DFT results

compound; symmetry; system; theory; remark; result; experimental value
ordered Hf0.25Ti0.75O2; C222; -; RPBE; doubtful; hole conductivity effective mass (directional harmonic mean) 2.815 m_0; -
Hf2SSe3; P3m1; -; GW (G₀W₀@LDA); -; theoretical smallest direct gap 1.822 eV; Hf2SSe3 (alloy, P-3m1): band gap 1.35 eV (300 K, optical absorption edge)
ordered Zn0.5Cd0.5Te; P3m1; ε_[11-20] = -2.25%, uniaxial; GLLB-SC; -; theoretical smallest direct gap 1.120 eV; -
Ti3Mo3Al2C4; P-3m1; at 4 GPa; PBEsol; doubtful: the average over energy may be far from the value at the Fermi level itself, and can even change the other way; density of states N(E) averaged over approximately E_F ± 0.4 eV 0.432 states/eV per atom; -
WGeSi; Pm; -; r2SCAN; -; density of states N(E) averaged over approximately E_F ± 0.4 eV 0.160 states/eV per atom; -
KCdCl3; Pm-3m; -; PW91; -; V/N 29 A^3/atom; -
ordered ZnS0.5Te0.5; R3m; ε_[0001] = +0.75%, uniaxial; Stillinger-Weber (force field); -; V/N 24 A^3/atom; -
Zr2V2WRe; C2/m; [010], [100] shear strain component = +4.5%; PBEsol; -; "nearest-neighbor distance averaged over all atoms 2.720 Å; minimum first-shell coordination distance d_min of V 2.547 Å; d_max from V to its first coordination shell 2.649 Å"; -
ordered Si0.5Ge0.25Sn0.25; Pmm2; (001)-plane biaxial strain: +3%, cell clamped out of plane; PET-MAD-S 1.6 (machine-learned potential); -; "ΔE vs. the undeformed cell 19.67 meV/atom; average in-plane stress (tensile positive) 4.086 GPa"; -
Mn2SiO4; Fd-3m; -; PBEsol; not the ground state; V/N 10 A^3/atom; Mn2SiO4 (Pnma): volume 11.62 Å³/atom (diffraction)
CoPtSi2; Pm; 12 GPa; LDA; -; V/N 12 A^3/atom; -
ordered Ge0.75Si0.25O2; P2; biaxial ε_∥ = -0.5%, (001) plane; PBE; -; "ΔE vs. the undeformed cell 0.732 meV/atom; average in-plane stress (tensile positive) -2.205 GPa"; -
GaBN2; P-62m; -; GLLB-SC; doubtful; hole conductivity effective mass (directional harmonic mean) 1.496 m_0; -
VReS3Te; P3m1; -; vdW-DF-cx; -; net magnetization 0.1 μ_B/atom; -
VO2(R); -; ε_[001] = -3.6%, uniaxial; PBE; -; V/N 10 A^3/atom; unstrained VO2 (P42/mnm): volume 9.77 Å³/atom (diffraction)
ZnIn2Se4; Aem2; -; PBEsol; -; relative energy E_rel (reference: I-4 ordering) 9.200 meV/atom; -
TiSSe; P3m1; -; PBE+D3(BJ); -; V/N 19 A^3/atom; -
2H-PbI2; P-3m1; -; rev-vdW-DF2; without LO-TO splitting; highest Γ-point phonon frequency 110 1/cm; PbI2 (layered hexagonal, P-3m1): highest zone-centre phonon 94.1 cm⁻¹ (film, 300 K, Raman)
CdCrF5; C2/c; -; PBE+U; -; V/N 15 A^3/atom; -
Cu4In3GaO8; P-3m1; biaxial ε_∥ = +1.5%, (0001) plane; PBEsol; -; V/N 13 A^3/atom; -
PbZrO3; P4mm; (001)-plane biaxial strain: +2%, cell clamped out of plane; PET-MAD-S 1.6 (machine-learned potential); -; "ΔE vs. the undeformed cell 11.28 meV/atom; average in-plane stress (tensile positive) 5.896 GPa"; -
Cd6S3SeTe2; P3m1; -; Stillinger-Weber (force field); -; V/N 28 A^3/atom; -
ordered Mg0.5Cd0.5S; R3m; biaxial ε_∥ = +2%, (0001) plane; r2SCAN; -; average electron effective mass 0.21 m_0; -
AgY2Ge2; P4/mbm; -; PBEsol; -; density of states N(E) averaged over approximately E_F ± 0.2 eV 0.499 states/eV per atom; -
GaAl2; P-3m1; biaxial ε_∥ = +1.2%, (0001) plane; LDA; -; frequency of the lowest Γ-point optical mode (negative values denote imaginary frequencies) 66.55 1/cm; -
Ca2Cr2O5; Pbam; -; r2SCAN; not the ground state; "lattice parameter a 5.348 Å; b-axis lattice constant 10.03 Å; unit-cell edge length c 3.904 Å; mass density 4.189 g/cc; nearest-neighbor distance averaged over all atoms 2.006 Å; minimum first-shell coordination distance d_min of O 1.868 Å"; -
TiMoTe4; -; 2D sheet, lattice parameters set to WMoTe4 values; optB88-vdW; -; density of states N(E) averaged over approximately E_F ± 0.2 eV 0.807 states/eV per atom; -
ordered Sn0.5Ge0.5O2; Cmmm; -; HSE06; -; theoretical smallest direct gap 2.879 eV; -
Al3Sb2As; I-4m2; -; PET-OMat-S (machine-learned potential); -; C44 40.24 GPa; -
AlPb2NbO6; I4mm; Amm2 ordering, 100% unlike pairs; PBE; -; formation energy -2.1 eV/atom; -
ordered Ta0.4Nb0.6C; C2/m; lattice parameters set to Ta2Nb3N5 values; LDA; -; density of states N(E) averaged over approximately E_F ± 0.2 eV 0.321 states/eV per atom; -
In4Te2SeS; P3m1; +1% strain along [11-20], no Poisson relaxation; HSE06; doubtful: the step to a band edge, which was taken from another method's bands, may not hold here; theoretical band-gap energy 0.4 eV; -